NbVNi6 (C2/m); GGA-PBEsol; volume 11 Å³ per atom
In8P7As (R3); PBE+D3; volume 24 Å³ per atom
MnPtIn (P63/mmc); PET-OMat-S (machine-learned potential) (remark: without LO-TO splitting); highest zone-center phonon 195 cm⁻¹
FeCoMn2 (Fm-3m); GGA-PBEsol; volume 11 Å³ per atom
Pt10In2CTe (Pmmm); GGA-PBE; formation energy 0.0 eV per atom
vacancy-ordered double perovskite K2TiCl6 (Fm-3m); WC; calculated smallest direct gap 2.072 eV
SbNbS4 (P-6m2); rev-vdW-DF2; density of states within about 0.2 eV of the Fermi level 0.670 states/eV per atom
Ca2SrP2O8 (R-3m); r²SCAN+rVV10; volume 12 Å³ per atom
β-Si3N4 (P63/m), started as P63; GGA-PBEsol; formation energy -1.3 eV per atom; vs experiment: formation enthalpy -828 kJ/mol (powder, 298.15 K, fluorine combustion calorimetry)
GeSn2N4 (P21/m); GGA-PBE (remark: doubtful: it includes the strain energy of another functional's geometry); formation energy 0.3 eV per atom
In3ScO6 (R3), -3% biaxial strain in the (0001) plane; PET-MAD-S 1.6 (machine-learned potential); volume 12 Å³ per atom
InAlO3 (R-3c); r²SCAN; calculated smallest direct gap 2.780 eV
InAlN2 (P3m1), -1% biaxial strain in the (0001) plane; GGA-PBE; calculated smallest direct gap 0.961 eV; vs experiment: Al0.5In0.5N (alloy, wurtzite, P63mc): optical gap 2.56 eV (film, sputtered on sapphire, degenerate n-type 10^20-10^21 cm-3, Burstein-Moss shifted)
PtNiSi (F-43m); GGA-PBEsol (remark: doubtful: the cell is unstable against strain in DFT); elastic constant C11 204.0 GPa; elastic constant C12 190.8 GPa; elastic constant C44 -25.93 GPa
TaNbN2 (P-6m2); GGA-PBEsol; density of states within about 0.2 eV of the Fermi level 0.197 states/eV per atom; mean Fermi velocity 4.345 10⁵ m/s
KFeHf2O6 (Amm2); GGA-PBEsol (remark: not the ground state; doubtful); hole mass (harmonic mean over directions) 1.957 m_e
SiGe (C2/c); Tersoff (force field); volume 21 Å³ per atom
PbGe2SnTe5 (P3m1), at 0.5 GPa; rev-vdW-DF2 (remark: doubtful); lattice constant c 17.10 Å; longest distance from Te to its first shell of neighbours 3.123 Å
CuScW2O8 (P2); GGA-PBEsol (remark: doubtful); electron effective mass 2.43 electron masses
CdHgBeTe3 (P3m1), +1.5% uniaxial strain along [1-100]; PBE+D3(BJ); electron effective mass 0.06 electron masses
HfGeO4 (I-4m2); r²SCAN; calculated band gap 3.3 eV
Zn4ZrP2Sb2 (P4/mmm), on the lattice of Zn4ZrP2As2; GGA-PBEsol; density of states within about 0.2 eV of the Fermi level 0.241 states/eV per atom
ZrV2SSe5 (P3m1); r²SCAN; calculated band gap 0.0 eV
AuCo4In3 (P-6m2), at 2.5 GPa; MACE-MPA-0 (machine-learned potential); volume 17 Å³ per atom